formula  symmetry  system  method  remark  result  experimental value
hexagonal UFe₃B₂  P6/mmm, #191  +4.5% (0001) biaxial strain, out-of-plane dimension fixed  GGA-PBEsol  -  minimum optical phonon frequency ω_min at the Γ point (imaginary modes negative) 67.56 cm-1  -
orthorhombic CaPb₂Hf₃O₉  Cmmm, #65  -  SOGGA11-X  -  calculated minimum direct band gap 6.263 eV  -
InNbO4  P2/c  +2% biaxial strain in the (001) plane  HSE  -  cell parameter a 4.944 angstrom; cell length b 5.906 angstrom; c-axis length 5.051 angstrom; mass per unit volume 6.120 g cm⁻³; average nearest-neighbor distance 1.951 angstrom; shortest O–neighbor distance in the first coordination shell 1.881 angstrom  InNbO4 (P2/c): a = 4.836, b = 5.771, c = 5.144 Å (powder X-ray diffraction, on the paper's own axes)
rhombohedral PbZrN₂  R3̄m, #166  in the unit cell of CaZrN₂  r²SCAN  -  average nearest-neighbor distance 2.289 angstrom; average Pb-site bond length (6 nearest neighbors) 2.568 angstrom  -
C6H10Br2HgN2S4  P-1  at 6 GPa  PET-MAD-S 1.6+D3(BJ) (machine-learned potential)  -  V/N 11.0 Å³/atom  C6H10Br2HgN2S4 (P-1) at ambient pressure: volume = 14.02 Å³/atom (293 K, diffraction)
monoclinic IrSnTe₄  P2/m, #10  -  rVV10  without LO-TO splitting  highest Γ-point phonon frequency 160 cm-1  -
trigonal Sn₃P₂Se₆  P3̄, #147  in the unit cell of Sn₃As₂Se₆  r²SCAN  -  calculated minimum direct band gap 0.944 eV  -
orthorhombic Mg₃YLu₂Pd₂Au  Amm2, #38  -  DFT-LDA  -  N(E) within ~0.2 eV of E_F 0.770 states/eV per atom  -